DFT results

## MgO₂Zn [#115]
QSGW results
calculated Eg (direct): 5.558 eV
experimental value: MgO2Zn (alloy, P63mc): band gap 4.5 eV (film)

## GaIn₅S₈ [#82], at a pressure of 4 GPa
r2SCAN+SOC results
calculated energy gap: 0.00 eV

## 2H delafossite AlCuO₂, at a pressure of 4 GPa
PET-MAD-S 1.6 (machine-learned potential) results
direction-averaged lattice contribution to the thermal conductivity at room temperature: 66.05 W/m-K
κph(300 K) perpendicular to the c axis: 64.19 W/m-K
c-axis component of the lattice thermal conductivity tensor at room temperature: 69.76 W/m-K
average κL at room temperature (isotopically pure): 67.25 W/m-K
experimental value: AlCuO2 (delafossite, R-3m) at ambient pressure: thermal conductivity 3.5 W/(m K) (298 K, bulk material), thermal conductivity 3.5 W/(m K) (298 K)

## HgSSeZn [#160], -1.5% (0001) biaxial strain, out-of-plane dimension fixed
optPBE-vdW results
E_strain: 4.377 meV atom⁻¹
direction-averaged in-plane stress σip (positive for tension): -1.757 GPa